Computed values

Ti2ZrHfN4 [P4/mmm] / GGA-PBEsol / atomic volume 10.6 A^3/atom
hexagonal close-packed Lu / MS2 / DOS near EF (about ±0.2 eV) 1.609 states/eV per atom / ⟨vF⟩ 3.109 10⁵ m/s
K8Te3Se [Pm-3m] / PET-OMAD-S (machine-learned potential) / transverse sound velocity vt of the polycrystalline aggregate 1.698 km/s / Debye temperature from elastic constants 161.9 K
V3Sb [Pm-3n], at the lattice parameters of Nb3Sb / GGA-PBEsol / average distance from each atom to its closest neighbor 2.695 Å / average nearest-neighbor distance at the 14-coordinate V site 3.042 Å
CuAu-ordered Ga2PAs [P-4m2], (001) biaxial strain, ε = +1.5% / PBE0@PBE / calculated VBM–CBM gap 2.35 eV; vs expt.: unstrained GaP0.5As0.5 (alloy, F-43m): band gap = 2.05 eV
antiperovskite Ca3NSb / DFT-LDA / calculated VBM–CBM gap 0.22 eV
CsCl-type AgMg, (110) biaxial strain, ε = +0.8% / optB88-vdW / atomic volume 18.5 A^3/atom; vs expt.: unstrained AgMg (Pm-3m): volume = 17.64 Å³/atom (diffraction)
zinc-blende CdTe [F-43m], +1% biaxial (001) strain at constant perpendicular cell length / GLLB-SC / calculated minimum vertical band gap 1.328 eV; vs expt.: unstrained CdTe (cubic, F-43m): band gap = 1.45 eV
Rb2Sb2Al2O7 [P-3m1], at the lattice parameters of K2Sb2Al2O7 / rev-vdW-DF2 (remark: doubtful) / hole effective mass (harmonic mean over directions) 1.896 mₑ
anatase (TiO2), (001) biaxial strain, ε = +1% / GGA-PBEsol / length of lattice vector a 3.811 Å / length of lattice vector c 9.424 Å / calculated density 3.876 g/cm^3 / average distance from each atom to its closest neighbor 1.943 Å / shortest O–X distance (X in the first shell) 1.943 Å / maximum distance from O to its first-shell neighbors 1.974 Å; vs expt.: unstrained TiO2 (anatase, I41/amd): a = 3.784, c = 9.514 Å, density = 3.895 g/cm³ (X-ray)
HfSiC2 [P3m1] / MACE-MPA-0 (machine-learned potential) (remark: doubtful: it relaxed to a cell whose proportions differ from the given one's by over 8%) / atomic volume 13.0 A^3/atom
CdZnSe2 [P-4m2], -3% uniaxial strain along [001], other dimensions held / Stillinger-Weber (force field) / E_strained − E_unstrained 6.357 meV atom⁻¹ / tension-positive uniaxial stress -2.760 GPa
ZnMgF4 [I4_1md] / GGA-PBEsol / static dielectric constant κ 6.5
PtYP [F-43m] / r²SCAN / calculated VBM–CBM gap 0.00 eV
Ge3Si [P-4m2], -1.5% biaxial strain in the (001) plane / GFN1-xTB (tight binding) / E_strained − E_unstrained 3.828 meV atom⁻¹ / mean in-plane normal stress in the tension-positive convention -1.740 GPa
TiSiC2 [P3m1], [11-20] axis strained by +2.25%, remaining dimensions unchanged / GGA-PBEsol / hole effective mass (harmonic mean over directions) 0.347 mₑ / E_strained − E_unstrained 5.800 meV atom⁻¹ / tension-positive uniaxial stress 7.344 GPa